Compound & Space group & Method & Result & experiment \\
\hline
Ni$_{2}$CoV$_{3}$(PO$_{4}$)$_{6}$ & P1, triclinic & r2SCAN+U shifted to the HSE06 gap & refractive index at 589 nm (at 43° from a) 2.16; refractive index at 589 nm (nearly perpendicular to the ab plane) 2.18; refractive index at 589 nm (at 17° from b) 2.20 & - \\
Sr$_{2}$SnO$_{4}$ & Pbam, orthorhombic & r2SCAN meta-GGA & gap slope with pressure 43.8 meV/GPa; calculated gap slope with log volume -5.08 eV; calculated least direct gap slope with log volume -4.99 eV; hydrostatic bulk modulus 116 GPa & Sr2SnO4 (I4/mmm): bulk modulus = 122 GPa (powder, synchrotron XRD in a diamond anvil cell) \\
NiTeSe$_{4}$ & C2/m, monoclinic & r2SCAN+rVV10 & field gradient Vzz (Ni) -0.65 ×10²¹ V/m²; field gradient's asymmetry (Ni) 0.60; quadrupole coupling size (Ni) 2.54 MHz; highest NQR line (Ni) 1.35 MHz; field gradient Vzz (Te) 8.75 ×10²¹ V/m²; field gradient's asymmetry (Te) 0.14 & - \\
Nb$_{2}$CrRu & P4/mmm, tetragonal & r2SCAN meta-GGA & formation energy -0.2 eV/atom & - \\
K2BaZn3F12 & R-3m & r2SCAN meta-GGA & mean Bader basin volume (K) 22.1 Å³; mean Bader basin volume (Ba) 21.7 Å³; mean Bader basin volume (Zn) 7.6 Å³; mean Bader basin volume (F) 15.1 Å³ & - \\
Cs$_{3}$Tb$_{2}$DyS$_{6}$ & C2/m, monoclinic & r2SCAN+rVV10 & electron mass (along a) 0.44 m_e; electron mass (along b) 0.44 m_e; electron mass (normal to the ab plane) 0.56 m_e & - \\
Ti$_{4}$In$_{2}$C & I4$_{1}$/amd, tetragonal & r2SCAN meta-GGA & mean Bader charge (Ti) 1.19 e; mean Bader charge (In) -1.22 e; mean Bader charge (C) -2.30 e & - \\
BaAgZn$_{2}$ & Pmmn, orthorhombic & r2SCAN meta-GGA & resistivity times mean free path along worst axis 43.7 ×10⁻¹⁶ Ω m² & - \\